Computed values

compound, space group, system, lab value, functional, remark, ionization potential (IP) [eV]
Cd₂SeTe (112̄0) surface, P3m1, t_film = 8.9 Å, -, DFT-PBE, -, 5.5
Bi-I (112̄0) surface, -, t_film = 6.9 Å, -, PBEsol+D3(BJ), -, 4.5
Bi₃SbS₃Te₃, Pm, "sheet, 1 monolayer", -, HSE06@PBE, doubtful, 5.9
BiCuTeSe (010) surface, Pmc2₁, t_film = 8.7 Å, -, PBE+D3, -, 4.6
SnGeS₂, P2₁/m, "sheet, 2L", -, DFT (LDA), -, 5.0
α-SnSe, Pnma, "sheet, 4L", "SnSe (orthorhombic (GeS-type, Pnma)): ionisation energy = 4.92 eV ((100) face, XPS secondary cut-off)", r2SCAN+rVV10, -, 4.6
rutile-type ZrO₂ (001) surface, P4₂/mnm, t_film = 8.1 Å, -, HSE06@PBE, -, 6.4
rutile SnO₂ (001) surface, -, t_film = 6.4 Å, "SnO2 (rutile, P42/mnm): ionisation energy = 8.5 eV", DFT-PBEsol, -, 6.9
GaInN₂ (010) surface, Cm, t_film = 6.7 Å, -, SCAN, -, 5.7
Ge₂Sn (112̄0) surface, P3̄m1, "H-passivated thin film, t = 6.3 Å", -, DFT-r2SCAN, -, 4.8
Sb₄SSeTe₄, Pm, "sheet, 2L", -, PBE+D3(BJ), doubtful, 5.5
SnGe₃I₈, R3̄m, "sheet, 2L", -, rVV10, -, 5.8
γ-AlLiO₂ (001) surface, -, t_film = 6.3 Å, -, DFT-PBE, -, 6.4
orthorhombic BaCl₂ (001) surface, -, t_film = 9.4 Å, -, DFT-PBEsol, -, 6.8
rutile GeO₂ (110) surface, -, t_film = 15.6 Å, -, r2SCAN+rVV10, -, 8.2
Mg3ZnO4, R-3m, "(11-20) surface, 4.5 Å film", -, DFT-PBE, -, 4.3
wurtzite ZnO (101̄0) surface, -, t_film = 5.6 Å, ionisation energy = 8 eV ((10-10) face), DFT-PBEsol, -, 5.9
PtRbCsCl₆ (110) surface, F4̄3m, t_film = 3.7 Å, -, DFT-PBEsol, -, 6.5
TaLaMg₂O₆ (112̄0) surface, R3̄, t_film = 8.4 Å, -, DFT-PBEsol, -, 5.6
ZnMgO₂ (101̄0) surface, R3̄m, t_film = 4.4 Å, -, HSE06@PBE, -, 5.6
NaAg2SbS4, I-42m, "(100) surface, 9.1 Å film", -, DFT (LDA), -, 5.5
PbBrI, R3m, "sheet, 3L", -, DFT (LDA), doubtful, 6.7
CsICl₂ (112̄0) surface, R3̄m, t_film = 12.0 Å, -, PBE+D3, -, 5.7
BiAs₂Sb₃Se₄Te₅, -, sheet, -, DFT-PBE, doubtful, 4.7